First-principles data

B2 LuPd by DFT (PBEsol) -> line resistivity at 8 nm linewidth and 300 K (square cross-section) 14.1 μΩ-cm
AuTlAs2 in C2/m by DFT (r2SCAN) -> formation energy -0.07 eV per atom
Sn2(BO3)I in P321, No. 150 by r2SCAN+rVV10 -> volumetric mass density 4.80 g/cm³, formation energy ΔE_cp relative to the most competing phases 25 meV atom⁻¹, cohesive energy per atom 4.93 eV per atom
rubidium beryllium borate fluoride in R-3c, No. 167 by DFT (r2SCAN) -> formation energy -3.04 eV per atom
ZrTi2S6 in P-31m, No. 162 by DD-r2SCANH with spin-orbit coupling -> calculated electronic band gap 1.06 eV
PtIn in P6/mmm, No. 191 by r2SCAN+rVV10 -> calculated electronic band gap 0.00 eV
Cu2As in P4/nmm, No. 129 by DFT (r2SCAN) -> V/N 14.0 Å^3/atom [experiment: volume = 14.21 Å³/atom (diffraction)]
trilithium phosphide in P63/mmc, No. 194 by DFT (LDA) -> net magnetic moment μ 0.00 Bohr magnetons per atom
ordered Sr1.5Ca0.5TlN in Amm2, No. 38, wavelength: 830, thickness: 10 by r2SCAN, for the best-conducting or the mean polarisation -> lowest plasmon resonance energy (max-conductivity or avg. polarization) 10.30 eV
K2NaCu3As2 in R3m, No. 160, gap: HSE06, wavelength: 589, thickness: 500 by r2SCAN with independent particles and HSE06's gap, where absorption reaches 1 per μm (remark: by direct transitions alone, 0.07 eV above the indirect gap) -> optical absorption edge taken at α = 1 μm⁻¹ 1.76 eV
Y2CI in P63/mmc, No. 194 by r2SCAN+rVV10 -> V/N 22.4 Å^3/atom
CsAgI2 in Cmc21, No. 36 by DFT (r2SCAN) -> V/N 42.2 Å^3/atom
Zr2NiPt5 in P4/mmm, No. 123 by DFT (r2SCAN) -> formation energy -1.01 eV per atom
CuScOS in P4/nmm, No. 129 by DFT (PBEsol) (remark: without LO-TO splitting) -> top zone-centre optical mode 583 cm^-1
BaZnAsH in P-3m1 by HSE06+D3 -> formation energy -0.86 eV per atom
ScMgCu2 in Fm-3m, No. 225 by DFT (PBEsol) -> V/N 15.7 Å^3/atom
potassium tin tribromide in P21/m, No. 11 by r2SCAN+rVV10 -> calculated electronic band gap 2.94 eV
Mg3SiO4F2 norbergite by DFT (r2SCAN) -> V/N 10.5 Å^3/atom [experiment: volume = 10.38 Å³/atom (296 K, diffraction)]
Ca(OH)F in Pmn21, No. 31 by hybrid DFT (HSE06) -> V/N 12.3 Å^3/atom
BaRe2P2 in I4/mmm, No. 139 by PBEsol, harmonic -> lowest Γ-point optical phonon frequency (PBEsol, negative if imaginary) 77 cm^-1, GGA-PBEsol frequency of the top Gamma-point phonon excluding the LO shift 364 cm^-1, PBEsol-calculated frequency of the lowest-lying cell-doubling phonon (negative for an unstable mode) 39 cm^-1, PBEsol frequency of the most unstable phonon mode (negative, or 0 if no mode is unstable) 0 cm^-1, maximum phonon frequency (PBEsol) 374 cm^-1, average phonon frequency (PBEsol) 197 cm^-1
NbSeBr in R3m, No. 160 by r2SCAN+D4 -> effective mass of electrons 3.82 m0
Ca6N3H2I in P-3m1, No. 164 by DFT (r2SCAN) -> r2SCAN electronic dielectric constant 5.04
Lu3TlN in Pm-3m, No. 221 by DFT (r2SCAN) -> phonon-limited resistivity at 300 K along the most conductive direction (r2SCAN) 24.27 μΩ-cm, resistivity anisotropy ρ_max/ρ_min (r2SCAN) 1, r2SCAN electron-phonon resistivity at 77 K in the Ziman approximation 3.99 μΩ-cm, temperature coefficient of the phonon-limited resistivity at 300 K in r2SCAN 0.38 % per K, Drude scattering time τ at 300 K 17.9 fs, Drude plasma frequency calculated with r2SCAN 3.36 eV
rubidium silver bismuth chloride in Fm-3m, No. 225 by r2SCAN+rVV10 -> formation energy -1.58 eV per atom
NaSrAu2Sb2 in P-3m1 by r2SCAN+rVV10 -> V/N 26.7 Å^3/atom
Pb2(CN2)S in R-3m, No. 166 by hybrid DFT (HSE06) -> calculated direct band gap 1.91 eV
LiLaF4 in I41/a, No. 88 by DFT (r2SCAN) -> formation energy -4.02 eV per atom
ThAg2P2 in P-3m1, No. 164 by DFT (r2SCAN) -> high-frequency dielectric constant ε_∞ 14.60, lowest zone-centre optical mode frequency 78 cm^-1, top of the phonon spectrum at Γ with the LO–TO correction applied 290 cm^-1
CsSeCN in P4/nmm by r2SCAN+rVV10 (remark: without LO-TO splitting) -> top zone-centre optical mode 2079 cm^-1 [experiment: CsSeCN (Pnma): highest zone-centre phonon = 2057 cm⁻¹ (powder, Raman)]
Mg2TiS4 in Cmmm by DFT (r2SCAN) -> calculated Kane energy parameter of the lowest vertical band-to-band transition 0.74 eV, calculated absorption onset relative to the band gap 0.04 eV
NaBiSe2 in R-3m by hybrid DFT (HSE06) -> calculated direct band gap 1.83 eV
KRh2Sb2 in I4/mmm, No. 139 by r2SCAN+rVV10 -> formation energy -0.53 eV per atom